When AlHf3In2PdPt2 (space group #38) is calculated with r²SCAN, the cell volume per atom is 18.6 Å3/atom. When La6RuRh2Pd (space group R3) is calculated with r²SCAN, the cell volume per atom is 29.8 Å3/atom. When Pt2AuGa2 (space group P4/mbm) is calculated with r²SCAN, the cell volume per atom is 15.7 Å3/atom. We ran r²SCAN on AsGaNa (space group #12) and found that its cell volume per atom is 23.1 Å3/atom. When AuAlTe2 (space group P1) is calculated with r2SCAN+rVV10, the cell volume per atom is 30.6 Å3/atom. When La2Sn5 (Cmmm) is measured, the volume is 27.70 Å³/atom (293 K, diffraction). We ran r²SCAN on La2Sn5 (space group #65) and found that its cell volume per atom is 28.5 Å3/atom. When K3NpRb2S6 (space group #12) is calculated with r2SCAN+rVV10, the cell volume per atom is 29.9 Å3/atom. When Na4LiPa3S8 (space group R-3m) is calculated with r²SCAN, the cell volume per atom is 22.9 Å3/atom. We ran r²SCAN on CP3Sc8Te4 (space group #166) and found that its cell volume per atom is 21.1 Å3/atom. We ran r2SCAN+U+rVV10 on Cl8HgMn2Tl (space group #2) and found that its cell volume per atom is 25.3 Å3/atom. We ran r²SCAN on CoRh2Sc4 (space group #166) and found that its cell volume per atom is 18.3 Å3/atom. We ran r²SCAN on CrFeNi2 (space group I4/mmm) and found that its cell volume per atom is 11.4 Å3/atom.